At the HSE06 level, SrInZn2Ga (Imm2) shows a calculated energy gap of 0.00 eV.
Experiment gives NaH2N (Fddd) a volume of 11.79 Å³/atom (diffraction). At the r²SCAN+D4 level, NaH2N (Pmmn) shows a volume of 9.3 Å3/atom.
At the HSE06 level, Pb2Cd2SSe3 (Pm) shows a calculated minimum direct energy gap of 1.123 eV and a hole effective mass mh* harmonically averaged over directions of 0.480 m_0.
At the r²SCAN+SOC level, In4As3Sb (Pmm2) (remark: doubtful: so small a gap may close between the k-points) shows a calculated energy gap of 0.03 eV.
At the HSE06+D3(BJ) level, W3MoSO7 (Pm) shows a bulk modulus of 119 GPa.
According to r²SCAN, FeSi-type PtAl (sheared by +1.5% between the [110] and [001] axes) has a mean nearest-neighbor separation of 2.599 Å, a shortest Al nearest-neighbour distance of 2.594 Å and a distance from aluminum to the furthest atom in its first coordination sphere of 2.641 Å.
At the GGA-PBEsol level, zinc monoxide (sheared by +4.5% between the [0001] and [11-20] axes) shows a ΔE vs. the undeformed cell of 2.720 meV/atom and a stress in shear of 1.631 GPa.
At the LDA level, Cd2Sn2AsBiSb2 (C2) shows a frequency of the lowest Γ-point optical mode (negative values denote imaginary frequencies) of 29.54 cm⁻¹.
At the r²SCAN level, MgCd2ZnSe4 (Pmm2) shows a formation enthalpy of -0.95 eV per atom.
According to TASK, K2Na2SnO4 (C2/m) (keeping the K2Na2PbO4 lattice) has a calculated energy gap of 3.43 eV.
At the HSE06+BSE level, Cs3ClBr2 (P-3m1) shows a ground-state direct-exciton binding energy of 1.075 eV, an excitation energy of the lowest-lying bright excitonic state of 4.460 eV and a n at 589 nm including e–h interaction of 1.736.
At the Stillinger-Weber (force field) level, CdHg3ZnSe5 (Imm2) (remark: without LO-TO splitting) shows an ω_max(Γ) of 301 cm⁻¹.
According to SevenNet-0 (machine-learned potential), B3GaP4 (P3m1) has a volume of 13.5 Å3/atom.
According to HSE06+BSE, GeTiO4 (C222_1) (keeping the GeSiO4 lattice) has a ground-state direct-exciton binding energy of 1.673 eV, an excitation energy of the lowest-lying bright excitonic state of 4.485 eV and a n at 589 nm including e–h interaction of 1.901.
At the SCAN+rVV10 level, La3Ga2 (I4/mmm) (biaxially strained by -3% in the (001) plane) shows a volume of 27.4 Å3/atom.
According to PBE0, Ag2Cu2TiTe4 (I-42m) has a frequency of the lowest Γ-point optical mode (negative values denote imaginary frequencies) of 43.66 cm⁻¹.